TiCl3, sheet by r2SCAN => electron affinity (EA) 5.14 eV
tetragonal Se2Si (I-42d, no. 122) by PBE => lowest optical phonon frequency at Γ (imaginary shown as negative) 63.65 1/cm
MoSeTe, sheet, -1.5% biaxial strain in its plane by AM05 (remark: doubtful) => VBM depth below vacuum 4.72 eV
monoclinic Fe3Ni5Pt2 (C2/m, no. 12), (001) in-plane biaxial strain of +1.5% by PBE => cell volume per atom 12.4 Å³ per atom
Bi2GeTe4, sheet, in-plane strain: -0.5%, biaxial by PBE => calculated band gap 0.36 eV
Cd2PCl (R3m), +1.6% biaxial strain in the (0001) plane by PBEsol => cell volume per atom 27.8 Å³ per atom
tetragonal K2O6SbTa (P4/mmm, no. 123) by PBEsol => cell volume per atom 12.6 Å³ per atom
rhombohedral FePt (R-3m, no. 166) by revPBE => magnetization M 1.57 Bohr magnetons per atom; vs observed: FePt (P4/mmm): saturation moment per atom 1.7 μB (magnetization)
trigonal C3NbTaW (P3m1, no. 156) by SCAN => DOS near EF (about ±0.2 eV) 0.391 states/eV per atom
wurtzite HgTe (P6_3mc, no. 186), in the CdTe lattice by MACE-MPA-0 (machine-learned potential) => elastic modulus C44 11.17 GPa, VRH Poisson's ratio 0.338, polycrystalline longitudinal sound velocity 2.674 km s⁻¹, polycrystalline shear wave velocity 1.323 km s⁻¹, θD^el 132.8 K; vs observed: unstrained HgTe (F-43m): Poisson's ratio 0.344 (isotropic average of measured elastic constants), longitudinal speed of sound 2.76 km/s (298 K), Debye temperature 138 K
monoclinic MoNbS5Te3W2 (Pm, no. 6), (001) in-plane biaxial strain of -2% by LDA => cell volume per atom 19.5 Å³ per atom
2H epsilon-GaSe, -1.2% strain applied along the [11-20] axis by PET-OMAD-S+D3(BJ) (machine-learned potential) => total energy per atom referenced to zero strain 0.936 meV atom⁻¹, uniaxial stress (+ tensile, − compressive) -1.097 GPa